First-principles data

Al4As2S3 (Cmc21), start: r²SCAN, carriers: electrons; G₀W₀@r²SCAN, with spin-orbit coupling where it matters, at 300 K; G0W0 electron density-of-states effective mass: 1.92 m0
RbNaMgBr2Cl2 (P21/c); r²SCAN; G: 12 GPa; modulus of elasticity: 31 GPa
CaNd2Te4 (I-42d); HSE (remark: 4f levels left out); calculated energy band gap: 1.7 eV
cristobalite-type boron phosphate (I-4); r²SCAN+rVV10; enthalpy of formation: -2.5 eV atom⁻¹
orthorhombic SiAs2 (Pbam); strained cells' stresses (r²SCAN+rVV10); longitudinal elastic modulus (AMSET input): 50 GPa
CuBe2GaTe4 (I-4), temperature: 300; Boltzmann equation in r²SCAN; isotropic average of the lattice thermal conductivity at 300 K at the r2SCAN level: 17.8 W/(m K); lattice contribution to the thermal conductivity along the least conducting axis at 300 K, calculated by solving the BTE with the r²SCAN functional: 16.98 W/(m K); highest-to-lowest directional ratio of lattice thermal conductivity κl at 300 K obtained by solving the BTE with r2SCAN force constants: 1.07; average frequency-normalised phonon linewidth at 300 K (Boltzmann transport, r2SCAN): 0.74 %; fraction of the phonon thermal conductivity carried by interband tunneling at 300 K (r2SCAN BTE): 0.31 %
TiTa4Al3 (I4/mcm); a learned potential, quasi-harmonic to first order, on a structure that the potential relaxed and DFT didn't; thermal expansion coefficient along the c axis at 300 K from a machine-learned potential: 9.6 ppm/K
Be2Si2AsP3 (C2); HSE; magnetization M: 0.0 μB per atom
TaZn3 (311) (Pm-3m); r²SCAN; vacuum work function: 4.1 eV
BaNiO3 (barium nickelate) (P63cm); r²SCAN+U; average volume per atom: 13 Å3/atom [measured: BaNiO3 (P63mc): volume = 13.20 Å³/atom (diffraction)]
rutile ZnF2 (P42/mnm); r²SCAN; enthalpy of formation: -2.6 eV atom⁻¹ [measured: formation enthalpy = -764 kJ/mol (298 K)]
ZrNb2SbTe6 (I4/mmm); r²SCAN+rVV10; magnetization M: 0.0 μB per atom